Computed values

| Compound | Symmetry | Case | Functional | Remark | Computed band gap [eV] | lab value |
|---|---|---|---|---|---|---|
| La2PdSn4 | Pm | - | HSE06 | - | 0.00 | - |
| Ba2CuP2O8 | C2/m | - | vdW-DF-cx | not the ground state | 0.00 | - |
| (010)-oriented ZrWMoN2 surface | Cc | 5.2 Å film | PBEsol | - | 0.00 | - |
| Rb2PdH4 | I4/mmm | (100) surface, 9.0 Å film | GW (G₀W₀@r²SCAN) | - | 5.07 | - |
| (001)-oriented orthorhombic perovskite LaYO3 surface | - | 8.8 Å film | HSE06 | - | 4.50 | - |
| MgAg2GeSe4 | I-4 | - | TASK | - | 1.50 | - |
| (110)-oriented Ca8Ga2Si surface | C2/m | 9.9 Å film | HSE06 | - | 0.00 | - |
| RhCo2NiAl4 | R-3m | - | HSE06 | - | 0.00 | - |
| Au5ZnSb | P4/mmm | - | LDA | - | 0.00 | - |
| YBi3O4Se2 | Amm2 | - | r2SCAN | - | 1.83 | - |
| TaNb3Sn2O12 | P1 | - | r2SCAN | - | 2.00 | - |
| (10-10)-oriented NbNi2Al surface | P63/mmc | 10.4 Å film | HSE06 | - | 0.00 | bulk NbNi2Al (Fm-3m): band gap 0 eV (a metal, no gap) |
| (100)-oriented Tl5Br4I surface | C2/m | 20.3 Å film | HSE06 | - | 3.03 | - |
| L21 Ni2MnSn | - | - | r2SCAN | - | 0.00 | - |
| (010)-oriented SrSnS2 surface | Pmn21 | 11.8 Å film | HSE06 | - | 1.00 | - |
| Nb5Ru | P4/mmm | (110) surface, 9.1 Å film | HISS | - | 0.00 | - |
| (100)-oriented PtNi3Al4 surface | I4/mmm | 10.3 Å film | HISS | - | 0.00 | - |
| (110)-oriented Pb7S5Se2 surface | P-1 | 8.2 Å film | HISS | - | 1.88 | - |
| LiPoO2Br | P21/m | (001) surface, 14.3 Å film | r²SCAN+D3(BJ)-ATM | - | 2.11 | - |
| (100)-oriented VMoRu surface | P4/nmm | 12.1 Å film | HSE06 | - | 0.00 | - |
| Au5Ag2In3 | C2/c | (001) surface, 7.7 Å film | HISS | - | 0.00 | - |
| (001)-oriented NbSeI surface | F-43m | 10.7 Å film | r2SCAN | - | 0.56 | - |
| (010)-oriented Cr3Pd7 surface | C2/m | 7.7 Å film | r2SCAN | not the ground state | 0.00 | - |
| YCo2Ge2 | P4/nmm | (100) surface, 6.0 Å film | PBEsol | - | 0.00 | - |